Simulation summary

evGW@r2SCAN gives AgAlO2 (I-42d) a calculated band gap of 3.0 eV. Experiment gives AgAlO2 (Pna21) a band gap of 2.83 eV.
PBEsol predicts that a (110) slab of MgIrZn (about 9 Å thick, with In for the outermost Mg) has a work function of 4.7 eV.